DFT results

Task: estimate the r2SCAN+rVV10 result for trigonal gold tin selenide AuSn3Se2 (No. 164).
Answer: volume per atom 24.7 Å3/atom

Task: estimate the r2SCAN+rVV10 result for trigonal strontium tantalum oxide Sr4Ta2O9 (No. 165).
Answer: volume per atom 15.1 Å3/atom

Task: estimate the r2SCAN result for rhombohedral calcium cadmium oxide CaCdO2 (No. 166).
Answer: volume per atom 13.3 Å3/atom

Task: estimate the r2SCAN result for MnIrBr6 (C2).
Answer: volume per atom 28.2 Å3/atom

Task: estimate the r2SCAN+U result for triclinic nickel vanadium oxide NiV3O8 (No. 1).
Answer: volume per atom 11.4 Å3/atom

Task: estimate the r2SCAN result for half-Heusler LuNiSb.
Answer: volume per atom 20.2 Å3/atom
When it is measured, the volume is 20.04 Å³/atom (diffraction).

Task: estimate the r2SCAN result for orthorhombic zirconium indium carbide Zr4InC2 (No. 63).
Answer: volume per atom 17.4 Å3/atom

Task: estimate the r2SCAN result for tetragonal platinum cadmium silicide Pt7CdSi2 (No. 139).
Answer: volume per atom 15.7 Å3/atom

Q: What does r2SCAN give for cubic Ti3CBi (No. 221)?
A: The volume per atom is 15.8 Å3/atom.

Task: estimate the r2SCAN result for BiMoO4 (P-1).
Answer: volume per atom 13.4 Å3/atom

Task: estimate the HSE06 result for orthorhombic dysprosium yttrium tantalum oxide Dy2YTaO7 (No. 63).
Answer: volume per atom 13.1 Å3/atom

Task: estimate the r2SCAN result for Sc3Ni2 (I4/mmm).
Answer: volume per atom 17.7 Å3/atom

Task: estimate the r2SCAN result for Ba3Ge2B6O16 (P-1).
Answer: volume per atom 11.9 Å3/atom
Measurements on Ba3Ge2B6O16 (P-1) find a volume of 11.74 Å³/atom (293 K, diffraction).

Q: What does HSE06 give for orthorhombic Ho2PoS2 (No. 71)?
A: The volume per atom is 30.6 Å3/atom.

Task: estimate the PBEsol result for monoclinic La-Cu-In compound LaCu2In2 (No. 12).
Answer: volume per atom 21.0 Å3/atom

Task: estimate the r2SCAN+rVV10 result for tetragonal Pd-Ag compound PdAg2 (No. 123).
Answer: volume per atom 16.1 Å3/atom